| Formula | Symmetry | System | Functional | Remark | Result | measured |
|---|---|---|---|---|---|---|
| NbO₈Ti₂V | Cmm2, No. 35 | - | r2SCAN | - | formation energy -3.1 eV per atom | - |
| tungsten trioxide | Pbcn, No. 60 | - | HSE06 | - | volume 14 Å³ per atom | WO3 (P21/c): volume = 13.22 Å³/atom (diffraction) |
| GaGdO₃ | Cmcm, No. 63 | - | HSE06 | - | theoretical band gap 4.9 eV | - |
| BeCd5Te6 | P3m1 | +2.4% biaxial strain in the (11-20) plane | LDA | - | electron effective mass 0.06 electron masses | - |
| Ge₃SiSn₄ | R3m, No. 160 | - | MS1 | - | formation energy 0.1 eV per atom | - |
| BrCl₃Cs₂I₂Sn | Amm2, No. 38 | - | HSE06 | - | energy relative to the Fmm2 order 2.925 meV/atom | - |
| Mn₂Ni₃Pt₂Ru₃ | P4/mmm, No. 123 | - | r2SCAN | doubtful | volume 13 Å³ per atom | - |
| As₆La₅Lu | C2/m, No. 12 | - | r2SCAN | - | volume 29 Å³ per atom | - |
| NNbO₂Sr | P4mm, No. 99 | - | PBEsol | - | bulk modulus 110 GPa | - |
| AgNiSn₂U₂ | P-6m2, No. 187 | - | HSE06 | doubtful: it includes the strain energy of another functional's geometry | formation energy -0.3 eV per atom | - |
| AuCl₄Cs₅ | C2/m, No. 12 | - | r2SCAN-L | - | hole mass (harmonic mean over directions) 4.932 m_e | - |
| Al₂Co₃Mn₂Ni | P-4m2, No. 115 | - | PBEsol | - | volume 11 Å³ per atom | - |
| CaSn4Se5 | R-3m | +2.4% shear strain between [0001] and [11-20] | PBEsol | - | energy relative to the unstrained cell 2.301 meV/atom; shear stress 1.161 GPa | - |
| P₂Pt₈Sb | C2/m, No. 12 | - | PET-OMat-S (machine-learned potential) | - | lowest optical phonon at the zone centre (negative if imaginary) -28.86 cm⁻¹ | - |
| CuPt | P2₁3, No. 198 | - | LDA | - | density of states within about 0.2 eV of the Fermi level 0.791 states/eV per atom | - |
| Co4Pt5Ni | P2/m | - | PET-OMat-S (machine-learned potential) | - | volume 13 Å³ per atom | - |
| PdPt | Cmmm, No. 65 | - | PBEsol | - | volume 15 Å³ per atom | - |
| Mo₄Nb₃W₂ | P-3m1, No. 164 | - | SCAN | - | theoretical band gap 0.0 eV | - |
| Ge₂MoSi₄Ti₂ | C222, No. 21 | +1.5% biaxial strain in the (100) plane | PBEsol | - | density of states within about 0.2 eV of the Fermi level 0.319 states/eV per atom; energy relative to the unstrained cell 7.917 meV/atom; mean in-plane stress, positive in tension 5.796 GPa | - |
| ZnSnSSe | P63mc | - | r2SCAN+rVV10 | - | onset of strong absorption (10 per μm) 2.140 eV; reflectance at 589 nm 29.52 %; refractive index at 589 nm 3.322; extinction coefficient at 589 nm 0.418; refractive index at 193 nm 1.834; extinction coefficient at 193 nm 1.869 | - |
| HfO₂Se₂Zr | Pmm2, No. 25 | - | PBEsol | - | formation energy -2.2 eV per atom | - |
| AuNb | P4/mmm, No. 123 | - | PET-OMat-S (machine-learned potential) | - | volume 18 Å³ per atom | - |
| Ni₅PdPt₄ | P4/mmm, No. 123 | - | EAM (force field) | - | lowest optical phonon at the zone centre (negative if imaginary) 40.71 cm⁻¹ | - |
| Al₂Ge₂O₇ | P4₃2₁2, No. 96 | - | DSH | - | theoretical smallest direct gap 6.882 eV | - |
| tantalum pentoxide | C2/m, No. 12 | - | B3LYP | - | theoretical band gap 5.0 eV | Ta2O5 (phase not stated): band gap = 4.0 eV (approximate) |
| NbWCo10 | P312 | - | PBEsol+DMFT | - | largest lasting moment of a d shell in the paramagnet 0.489 μB; largest instantaneous moment of a d shell 1.733 μB; mass enhancement of the quasiparticles 1.696 | - |
| Al₂Co₂CuIrMn₂ | P-4m2, No. 115 | P-4m2 order with 67% unlike pairs | PBEsol | - | volume 12 Å³ per atom | - |
| Ti3Pd5 | P4/mmm | - | PET-OMAD-S (machine-learned potential) | - | formation energy -0.6 eV per atom | - |
| CoPd₂ | Cmcm, No. 63 | spins up-up-down-down | HSE06 | - | theoretical band gap 0.0 eV | - |
| Te₄V₃ | C2/m, No. 12 | - | PBEsol | - | mean distance from the V site to its first shell of neighbours 2.673 Å | - |
| PdTi | P4/nmm, No. 129 | - | PET-MAD-S 1.6 (machine-learned potential) | - | formation energy -0.5 eV per atom | - |
| AsB₄Mo₁₀P | I422, No. 97 | +2% uniaxial strain along [100], other dimensions held | LDA | - | density of states within about 0.4 eV of the Fermi level 0.692 states/eV per atom | - |